DFT results

Crystal & Space group & System & Theory & Remark & Result & measured \\
\hline
PbSnSSe & Pmm2, orthorhombic & [010]–[100] shear strain: +4.5% & PBEsol & - & mean nearest-neighbour distance 2.860 Å; minimum distance from S to its nearest neighbors 2.753 Å; longest S bond length in the first coordination shell 3.254 Å & - \\
Mg2TiGeO6 & R3, rhombohedral & - & PBEsol+U & - & calculated lowest direct bandgap 3.434 eV & - \\
TiO2(B) & C2/m & +1.5% uniaxial strain along [010] & Buckingham (force field) & - & mean atomic volume 12.0 Å³ per atom & unstrained TiO2 (P42/mnm): volume 10.39 Å³/atom (diffraction) \\
K2Te & P63/mmc, hexagonal & - & PET-OMat-S (machine-learned potential) & - & mean atomic volume 39.0 Å³ per atom & K2Te (Fm-3m): volume 46.50 Å³/atom (diffraction) \\
MnPdNi2 & R3m, rhombohedral & - & r2SCAN & not the ground state & density of states within about 0.2 eV of the Fermi energy 0.909 states/eV per atom; average Fermi velocity 3.227 10⁵ m/s; degree of spin polarisation around EF -67.32 %; highest spin magnetic moment among all atomic sites 3.608 μ_B & - \\
Co3Au5 & P4mm, tetragonal & - & PET-OMat-S (machine-learned potential) & - & formation energy from the elements 0.13 eV atom⁻¹ & - \\
Pb3GeSi6 & R3m, rhombohedral & - & RPBE & doubtful: it includes the strain energy of another functional's geometry & formation energy from the elements 0.37 eV atom⁻¹ & - \\
FePtMn2 & F-43m, cubic & - & PBE & - & net spin moment 1.91 Bohr magnetons per atom & - \\
AgCu5Cl6 & P3m1, trigonal & - & LDA & - & formation energy from the elements -0.53 eV atom⁻¹ & - \\
wurtzite GaP & P63mc & - & GFN1-xTB (tight binding) & - & mean atomic volume 22.5 Å³ per atom & GaP (F-43m): volume 20.24 Å³/atom (diffraction) \\
CrVO4-type FePO4 & - & ferromagnetically ordered & HSE06 & - & highest spin magnetic moment among all atomic sites 4.285 μ_B & FePO4 (Pnma): ordered moment 4.15 μB (for Fe, at 2 K, by neutron diffraction, on a powder) \\
MoP2 & C2/m, monoclinic & - & SevenNet-0 (machine-learned potential) & - & mean atomic volume 14.7 Å³ per atom & - \\
Zn2PCl & P3m1, trigonal & - & PBE+D3(BJ) & - & formation energy from the elements -0.43 eV atom⁻¹ & - \\
TiWAl6 & P4/mmm, tetragonal & - & EAM (force field) & doubtful: it relaxed to a cell whose proportions differ from the given one's by over 8% & min. optical phonon freq. at Γ (imag. as negative) 84.99 1/cm & - \\
SbTaCl8 & P2, monoclinic & - & r2SCAN & - & hole conductivity effective mass (directional harmonic mean) 1.864 m₀ & - \\
SnNiBO4 & Cmce, orthorhombic & - & PBE+U & - & formation energy from the elements -1.93 eV atom⁻¹ & - \\